DFT results

Q: What does DFT (PBEsol) give for the lanthanum bismuth titanium oxide LaBiTi2O6 (R32, no. 155) (at p = 7.5 GPa)?
A: The density of states within about 0.2 eV of the Fermi level is 0.369 states/eV per atom.

Task: estimate the PET-MAD-S 1.6 (machine-learned potential) result for intermetallic Cr3Co3Ir2 (P-6m2, no. 187) (+0.8% equibiaxial strain in (0001)).
Answer: volume 11.7 Å³/atom

Task: estimate the DFT (LDA) result for the lithium tantalum oxide Li7TaO6 (R3, no. 146).
Answer: calculated band gap 4.43 eV

Task: estimate the PET-OMAD-S+D3(BJ) (machine-learned potential) result for Mg3Zn5O8 (Pm) (-1% uniaxial strain along [001]).
Answer: volume 11.6 Å³/atom

Task: estimate the HSEsol result for h-BN (P63/mmc) (-2.4% uniaxial strain along [1-100]).
Answer: calculated band gap 4.83 eV
When unstrained BN (hexagonal, P63/mmc) is measured, the band gap is 5.97 eV (single crystal).

Task: estimate the PBE+D3(BJ) result for SSeZr (P3m1, no. 156).
Answer: shear modulus (Hill average) 20.98 GPa, Young's modulus (Hill average) 52.74 GPa, elastic constant C11 115.5 GPa, elastic constant C12 22.92 GPa and elastic constant C13 11.55 GPa

Q: What does DFT (PBE) give for SnGeO4 (Cmmm) (+3% uniaxial strain along [001]) (remark: without LO-TO splitting)?
A: The top optical phonon is 726 cm-1.

Task: estimate the PET-OMat-S (machine-learned potential) result for the tantalum tungsten nitride TaWN2 (Pmm2, no. 25) (-1.5% equibiaxial strain in (100)).
Answer: volume 10.5 Å³/atom

Q: What does DFT (PBE) give for the calcium magnesium antimonide CaMg2Sb2 (P-3m1, no. 164) (+2.4% equibiaxial strain in (10-10))?
A: The volume is 29.8 Å³/atom.
Experimentally, unstrained CaMg2Sb2 (P-3m1) has a volume of 28.51 Å³/atom (diffraction).

Task: estimate the B3LYP result for ordered Ba0.5Ca0.5TiO3 (P4/mmm, no. 123).
Answer: calculated smallest direct gap 3.808 eV

Task: estimate the BLYP result for an isolated sheet of niobium tin sulfide NbSnS4.
Answer: density of states within about 0.2 eV of the Fermi level 0.477 states/eV per atom

Task: estimate the HSEsol result for the copper fluoride CuF2 (Pbca, no. 61) (uniaxial [100] strain of +1%).
Answer: net moment 0.00 μB/atom